Calculated properties

Crystal & Space group & System & Method & Remark & Result & experiment \\
\hline
TiSnS$_4$ & I$\bar{4}$, #82 & - & PBEsol & - & calculated widest gap in the density of states around E$_F$ 0.881 eV; calculated E$_{gap}$ (HOMO-LUMO) 0.881 eV & - \\
RbAgZnS$_2$ & Cmme, #67 & neutral vacant zinc site (Va$_{\mathrm{Zn}}$), simulation box of 40 atoms & M08-SO & doubtful: a hybrid seldom loses a moment, so this one has probably kept a false state from its start & calculated widest gap in the density of states around E$_F$ 3.005 eV; net magnetic moment of the simulation cell (spin only) 0.000 μ_B; largest atomic spin magnetic moment 0.000 μ_B & undoped RbAgZnS2 (alloy, I4/mmm): band gap = 2.05 eV (UV-vis diffuse reflectance) \\
lithium orthoniobate & I$\bar{4}$3m, #217 & substitutional sulfur on the oxygen site (S$_{\mathrm{O}}$) (next to 3 Li and 3 Nb), sublattice concentration 1/16 & LDA & - & calculated widest gap in the density of states around E$_F$ 3.113 eV; calculated E$_{gap}$ (HOMO-LUMO) 3.113 eV & - \\
La7Rh3 & P63mc & Ni substituting for Rh, 1 in 12 & PBE0 & doubtful & calculated widest gap in the density of states around E$_F$ 0.770 eV; calculated E$_{gap}$ (HOMO-LUMO) 0.770 eV; net magnetic moment of the simulation cell (spin only) 1 μ_B & undoped La7Rh3 (D10_2, P63mc): band gap = 0 eV (a metal, no gap) \\
Tl$_2$PbHfSe$_4$ & C2/c, #15 & - & HSE06 & - & calculated widest gap in the density of states around E$_F$ 1.102 eV; calculated E$_{gap}$ (HOMO-LUMO) 1.102 eV & - \\
Na2TeO3 & P21/c & - & HSE06 & - & calculated widest gap in the density of states around E$_F$ 4.539 eV; calculated E$_{gap}$ (HOMO-LUMO) 4.539 eV & - \\
pyrite-type GeN2 & Pa-3 & - & DD-RSH-CAM & - & calculated widest gap in the density of states around E$_F$ 4.205 eV; calculated E$_{gap}$ (HOMO-LUMO) 4.205 eV & - \\
silicon & C2/m, #12 & - & GFN1-xTB (tight binding) & - & calculated widest gap in the density of states around E$_F$ 0.562 eV; calculated E$_{gap}$ (HOMO-LUMO) 0.562 eV & Si (phase not stated): band gap = 1.12 eV (near room temperature) \\
Cd$_6$S$_5$Se & P1, #1 & substitutional chlorine on the sulfur site (Cl$_{\mathrm{S}}$) (site 2 of 3), sublattice concentration 1/15 & EV93 & - & calculated widest gap in the density of states around E$_F$ 1.635 eV; calculated E$_{gap}$ (HOMO-LUMO) 0.000 eV & - \\
α-copper(II) orthovanadate & P$\bar{1}$, #2 & substitutional niobium on the vanadium site (Nb$_{\mathrm{V}}$), sublattice concentration 1/4 & PBEsol0 & - & calculated widest gap in the density of states around E$_F$ 3.502 eV; calculated E$_{gap}$ (HOMO-LUMO) 3.502 eV; net magnetic moment of the simulation cell (spin only) 6 μ_B; largest atomic spin magnetic moment 0.771 μ_B & undoped Cu3V2O8 (P-1): band gap = 2.18 eV (powder, diffuse reflectance) \\
wurtzite magnesium selenide & - & substitutional hafnium on the magnesium site (Hf$_{\mathrm{Mg}}$), sublattice concentration 1/24 & r2SCAN+rVV10 & - & calculated widest gap in the density of states around E$_F$ 3.198 eV; calculated E$_{gap}$ (HOMO-LUMO) 0.000 eV & undoped MgSe (zinc blende, F-43m): band gap = 4.05 eV (300 K) \\
KMgAgSe$_2$ & Cmme, #67 & neutral antisite potassium on the silver sublattice (K$_{\mathrm{Ag}}$), simulation box of 30 atoms & PBEsol & - & calculated widest gap in the density of states around E$_F$ 1.707 eV; calculated E$_{gap}$ (HOMO-LUMO) 1.707 eV & - \\
GaPSe$_4$ & P$\bar{4}$2c, #112 & - & N12 & - & calculated widest gap in the density of states around E$_F$ 1.593 eV; calculated E$_{gap}$ (HOMO-LUMO) 1.593 eV & - \\
Cs$_6$OTe$_2$ & P$\bar{3}$, #147 & substitutional antimony on the tellurium site (Sb$_{\mathrm{Te}}$), sublattice concentration 1/6 & HSE06 & doubtful & calculated widest gap in the density of states around E$_F$ 1.011 eV; net magnetic moment of the simulation cell (spin only) 1 μ_B & - \\
CdZn$_2$S$_3$ & R3m, #160 & neutral vacant sulfur site (Va$_{\mathrm{S}}$) (next to 1 Cd and 3 Zn), simulation box of 24 atoms & M06 & - & calculated widest gap in the density of states around E$_F$ 2.603 eV; calculated E$_{gap}$ (HOMO-LUMO) 2.603 eV & - \\
ordered Cs$_{1.5}$Rb$_{0.5}$Te & P$\bar{4}$m2, #115 & neutral vacant tellurium site (Va$_{\mathrm{Te}}$), simulation box of 24 atoms & HSE06 & - & calculated widest gap in the density of states around E$_F$ 1.591 eV; calculated E$_{gap}$ (HOMO-LUMO) 0.897 eV & - \\
gallium niobate & I$\bar{4}$, #82 & substitutional magnesium on the gallium site (Mg$_{\mathrm{Ga}}$), sublattice concentration 1/4 & DD-RSH-CAM & - & calculated widest gap in the density of states around E$_F$ 6.502 eV; calculated E$_{gap}$ (HOMO-LUMO) 1.714 eV; net magnetic moment of the simulation cell (spin only) 1 μ_B; largest atomic spin magnetic moment 0.250 μ_B & - \\
pyrochlore-type indium disilicate & - & - & HSE06 & - & calculated widest gap in the density of states around E$_F$ 3.776 eV; calculated E$_{gap}$ (HOMO-LUMO) 3.776 eV & - \\
Na$_4$Ag$_2$SbBi & Amm2, #38 & neutral antisite bismuth on the sodium sublattice (Bi$_{\mathrm{Na}}$) (site 2 of 2), simulation box of 32 atoms & RS-DDH & - & calculated widest gap in the density of states around E$_F$ 0.516 eV; calculated E$_{gap}$ (HOMO-LUMO) 0.516 eV & - \\
2H-BaNiO3 & P63/mmc & Al substituting for Ni, 1 in 6 & HSE06 & - & calculated widest gap in the density of states around E$_F$ 2.504 eV; calculated E$_{gap}$ (HOMO-LUMO) 0.657 eV; net magnetic moment of the simulation cell (spin only) 1 μ_B; largest atomic spin magnetic moment 0.169 μ_B & - \\
CdSnSCl2 & Cmcm & substitutional O impurity at the Cl site (O_Cl), 1/12 substitution & HSE06 & - & calculated widest gap in the density of states around E$_F$ 1.700 eV; calculated E$_{gap}$ (HOMO-LUMO) 1.157 eV; net magnetic moment of the simulation cell (spin only) 1 μ_B; largest atomic spin magnetic moment 0.328 μ_B & undoped CdSnSCl2 (orthorhombic): band gap = 2.87 eV \\
RbAu$_2$PSe$_4$ & I222, #23 & - & r2SCAN & - & calculated widest gap in the density of states around E$_F$ 1.429 eV; calculated E$_{gap}$ (HOMO-LUMO) 1.429 eV & - \\
Ga5Al3P6As2 & Cm & Zn substituting for Al (next to 3 As and 1 P), 1 in 6 & HSE06 & - & calculated widest gap in the density of states around E$_F$ 1.821 eV; calculated E$_{gap}$ (HOMO-LUMO) 0.000 eV & - \\
Sc$_3$In$_2$GaN$_6$ & P$\bar{3}$m1, #164 & substitutional phosphorus on the nitrogen site (P$_{\mathrm{N}}$) (next to 3 Ga and 3 In), sublattice concentration 1/18 & PBEsol0 & - & calculated widest gap in the density of states around E$_F$ 2.111 eV; calculated E$_{gap}$ (HOMO-LUMO) 2.111 eV & - \\
ordered PbS$_{0.25}$Se$_{0.25}$Te$_{0.5}$ & P2/m, #10 & neutral antisite selenium on the sulfur sublattice (Se$_{\mathrm{S}}$), simulation box of 32 atoms & GW (G0W0 from PBEsol) & - & calculated widest gap in the density of states around E$_F$ 0.761 eV; calculated E$_{gap}$ (HOMO-LUMO) 0.761 eV & - \\
SrCaMnO$_4$ & I4mm, #107 & neutral antisite calcium on the manganese sublattice (Ca$_{\mathrm{Mn}}$), simulation box of 28 atoms & HSE06 & - & calculated widest gap in the density of states around E$_F$ 1.386 eV; calculated E$_{gap}$ (HOMO-LUMO) 0.281 eV; net magnetic moment of the simulation cell (spin only) 1 μ_B; largest atomic spin magnetic moment 2.649 μ_B & - \\
Ba3CaTe4 & Cmmm & neutral Ca interstitial, 32-atom cell & r2SCAN & - & calculated widest gap in the density of states around E$_F$ 1.911 eV; calculated E$_{gap}$ (HOMO-LUMO) 0.000 eV & - \\
ordered Ga$_{0.75}$Al$_{0.25}$P & I2$_1$2$_1$2$_1$, #24 & neutral vacant phosphorus site (Va$_{\mathrm{P}}$) (next to 4 Ga), simulation box of 32 atoms & r2SCANh & doubtful & calculated widest gap in the density of states around E$_F$ 0.499 eV; net magnetic moment of the simulation cell (spin only) 1 μ_B & - \\
PbBrI & R$\bar{3}$m, #166 & - & evGW@r2SCAN & - & calculated widest gap in the density of states around E$_F$ 3.327 eV; calculated E$_{gap}$ (HOMO-LUMO) 3.327 eV & - \\
Ba$_2$P$_7$Br & P2$_1$/m, #11 & substitutional selenium on the bromine site (Se$_{\mathrm{Br}}$), sublattice concentration 1/4 & PBEsol & - & calculated widest gap in the density of states around E$_F$ 0.990 eV; calculated E$_{gap}$ (HOMO-LUMO) 0.000 eV & - \\
germanium diselenide & I$\bar{4}$2d, #122 & neutral antisite selenium on the germanium sublattice (Se$_{\mathrm{Ge}}$), simulation box of 30 atoms & GW (G0W0 from PBEsol) & - & calculated widest gap in the density of states around E$_F$ 1.713 eV; calculated E$_{gap}$ (HOMO-LUMO) 1.713 eV & undoped GeSe2 (amorphous): optical gap = 2.25 eV \\
PbHgZn$_2$Te$_4$ & Pmm2, #25 & neutral vacant tellurium site (Va$_{\mathrm{Te}}$) (next to 1 Hg, 1 Pb and 2 Zn), simulation box of 32 atoms & CAM-B3LYP & - & calculated widest gap in the density of states around E$_F$ 3.831 eV; calculated E$_{gap}$ (HOMO-LUMO) 3.831 eV & - \\